Computed values

CrO (R-3m) by DFT (r2SCAN) → V/N 11.3 Å³/atom
Th2AgAuIn2 (P63mc) by DFT (r2SCAN) → V/N 26.6 Å³/atom
cubic perovskite GeO$_{3}$Sr by r2SCANh → V/N 10.9 Å³/atom; vs experimental value: GeO3Sr (C2/c): volume 15.91 Å³/atom (293 K, diffraction)
Al$_{9}$Ni$_{2}$Sr (P6/mmm) by DFT (r2SCAN) → V/N 17.5 Å³/atom
F$_{11}$Fe$_{2}$Tl$_{7}$ (Imm2) by r2SCAN+U → V/N 18.4 Å³/atom
Zn2TcO4 (Imm2) by DFT (r2SCAN) → V/N 10.9 Å³/atom
AgCl$_{6}$Cs$_{2}$U (Fm$\bar{3}$m) by r2SCAN+rVV10 → V/N 31.8 Å³/atom
K2LiVSe4 (Fddd) by DFT-PBE → V/N 29.9 Å³/atom
Cr3O8 (P21/c) by DFT (r2SCAN) → V/N 13.9 Å³/atom
CrCs$_{4}$P$_{2}$Te (P2/m) by r2SCAN+rVV10 → V/N 42.9 Å³/atom
LiMgSi3N5 (P21) by DFT-PBE → V/N 10.2 Å³/atom
Mo$_{3}$Na$_{2}$S$_{6}$W$_{3}$ (P$\bar{6}$) by DFT (r2SCAN) → V/N 19.6 Å³/atom
Na7BaUP (P4/nmm) by DFT (r2SCAN) → V/N 37.1 Å³/atom
AgF$_{5}$Mn (C2/c) by DFT (r2SCAN) → V/N 14.2 Å³/atom
A15 V3Ir (Pm-3n) by DFT-PBE → V/N 13.7 Å³/atom; vs experimental value: volume 13.70 Å³/atom (diffraction)
Ruddlesden-Popper Al$_{2}$O$_{7}$Sm$_{2}$Sr by DFT (r2SCAN) → V/N 11.4 Å³/atom
O$_{6}$RuTi$_{2}$ (P4$_{2}$/mnm) by r2SCAN+U → V/N 10.6 Å³/atom
ThAl2 (Fd-3m) by DFT (r2SCAN) → V/N 21.6 Å³/atom; vs experimental value: ThAl2 (P6/mmm): volume 23.13 Å³/atom (diffraction)
Cd(OH)$_{2}$·H$_{2}$O (Cm) by r2SCAN+D4 → V/N 8.8 Å³/atom
CdCuNaS$_{2}$ (P3m1) by DFT (r2SCAN) → V/N 20.0 Å³/atom
InNaPt$_{6}$Zn$_{4}$ (Cmmm) by DFT (r2SCAN) → V/N 15.1 Å³/atom
CsTe$_{3}$V$_{3}$ (P$\bar{1}$) by r2SCAN+rVV10 → V/N 28.9 Å³/atom
Se$_{4}$TiV (P2/m) by DFT (r2SCAN) → V/N 22.3 Å³/atom
BaSeS2 (P-421m) by DFT (r2SCAN) → V/N 26.1 Å³/atom